Tm2In in P63/mmc (at 3 GPa) was studied in PET-OMat-S (machine-learned potential), where its volume equals 25.8 Å³ per atom. As measured, Tm2In (P63/mmc) at ambient pressure has a volume of 26.58 Å³/atom (diffraction).

trirutile MgBi2O6 (-0.5% (001) biaxial strain) was studied in r2SCAN+SOC, where its volume equals 12.6 Å³ per atom.

ordered ScW0.5Mo0.5 in P4mm was studied in DFT (LDA), where its volume equals 18.4 Å³ per atom.

C1 Si5 Sn2 in P-42m was studied in DFT-PBEsol, where its volume equals 20.0 Å³ per atom.

Within HISS+SOC, ordered Sr0.5Ca0.5Mg in C2/m is found to have a volume of 34.9 Å³ per atom.

Within DFT-HSE06, Cd4 Hg1 Te6 Zn1 in P3m1 is found to have a volume of 34.3 Å³ per atom.

Mg5 Sr1 in P6/mmm was studied in vdW-DF2, where its volume equals 28.0 Å³ per atom.

Within r2SCAN+rVV10, stannite ZnAg2SnTe4 is found to have a volume of 31.6 Å³ per atom.

Within PET-OMAD-S (machine-learned potential), HgZn3S4 in Amm2 is found to have a volume of 20.6 Å³ per atom.

Co1 Mn1 in Pm-3m was studied in PET-OMat-S (machine-learned potential), where its volume equals 11.6 Å³ per atom.

Within DFT-r2SCAN, As1 Bi1 Ge2 Se5 in Cm is found to have a volume of 27.0 Å³ per atom.

Within DFT (LDA), Hf1 Mo1 Ta1 W1 in Cmm2 is found to have a volume of 16.6 Å³ per atom.

Cu1 S1 Se1 Tl1 in I212121 was studied in DFT-r2SCAN, where its volume equals 23.9 Å³ per atom.

Within PET-OMat-S (machine-learned potential), As1 C2 Sb1 Sc4 in P-6m2 is found to have a volume of 17.3 Å³ per atom.

Within DFT-PBEsol, Pb4SSe2Te in P4/mmm (-0.5% biaxial strain in the (001) plane) is found to have a volume of 28.8 Å³ per atom.

Within DFT (LDA), strontium titanate (SrTiO3) in Imma is found to have a volume of 11.5 Å³ per atom. As measured, SrTiO3 (Pm-3m) has a volume of 11.91 Å³/atom (diffraction).